At the r2SCAN+rVV10 level, Bi2Pd (space group I4/mmm) shows a volume of 24.6 Å³ per atom. In the lab, it shows a volume of 24.46 Å³/atom (diffraction).

According to a test of r2SCAN+rVV10's magnetic order (no splitting calculated), CuFe2S4Tl (space group P4122) has a mean altermagnetic splitting in HSE06 of 0.000 eV.

According to r2SCAN+rVV10, Cl7FeNi2 (space group P1) has a volume of 20.8 Å³ per atom.

At the r2SCAN level, VO (space group Pm-3m) shows a magnetic moment of 0.04 μB per atom.

According to r2SCAN, Al9Fe2Sr (space group P6/mmm) has a largest atomic moment of 1.11 μB, a magnetisation of 0.00 T, a size of the spin polarisation at Fermi level of 0.0 % and a lead of parallel spins over the best other order of -37 meV per magnetic atom.

According to r2SCAN, Hf2N2Te (space group P63/mmc) has a magnetic moment of 0.00 μB per atom.

At the r2SCAN+U level, FeOsO4 (space group P2/c) shows a volume of 10.5 Å³ per atom.

According to r2SCAN+rVV10, SSe3SnTl4 (space group Cc) has a volume of 30.3 Å³ per atom.

According to HSE06, Eu2ORb2Te2 (space group I4/mmm) has a largest atomic moment of 6.79 μB, a magnetisation of 0.69 T and a lead of parallel spins over the best other order of 0.0 meV per magnetic atom.

According to HSE06, AgScSe2 (space group R-3m) has a theoretical least direct gap of 2.23 eV.

At the PBE level, Cl6Cs3Lu (space group R-3c) shows a formation energy of -2.20 eV per atom.

According to r2SCAN+U, Ba2F12Ni3 (space group R-3) (remark: the magnetic order is undecided) has a magnetic moment of 0.24 μB per atom.

At the r2SCAN level, CdNa2O2 (space group Pccn) shows a volume of 15.2 Å³ per atom.

At the r2SCAN level, Na2C3O7 (space group C2) shows a volume of 11.8 Å³ per atom.

According to HSEsol, AsCsMg (space group P63/mmc) has a formation energy of -0.62 eV per atom.

According to derived from the RPA on formation and cohesion (on r2SCAN's orbitals), Li8SiSn (space group P4/m) has a formation energy per Li atom by the RPA of -0.39 eV.

According to r2SCAN, MnB2S4 (space group I-4) has a density of 2.97 g/cm³, an energy above competing phases of 43 meV/atom and a cohesive energy of 4.55 eV/atom.

According to r2SCAN+U, Li2CrVO4 (space group Imma) has a magnetic moment of 0.12 μB per atom.

At the r2SCAN+rVV10 level, BaMg5Sb4 (space group Pmmn) (no spin) shows a volume of 29.8 Å³ per atom.

According to HSE06, Br9Cs3Ti2 (space group P63/mmc) has a mean altermagnetic splitting in HSE06 of 0.000 eV.

At the HSE06 level, RbAlF4 (space group P4/mbm) shows a theoretical band gap of 9.53 eV.

According to r2SCANh, MgS4Zn3 (space group P-43m) has a theoretical band gap of 3.60 eV. In experiments on Zn0.75Mg0.25S (alloy, P63mc), the band gap is 3.95 eV (film, 300 K, optical transmission).

At the PBE level, α-AsGaO4 shows a formation energy of -1.47 eV per atom. In the lab, it shows a formation enthalpy of -240.6 kcal/mol (298 K).

At the r2SCAN level, Fe3KMg2S7 (space group R3m) shows a formation energy of -0.95 eV per atom.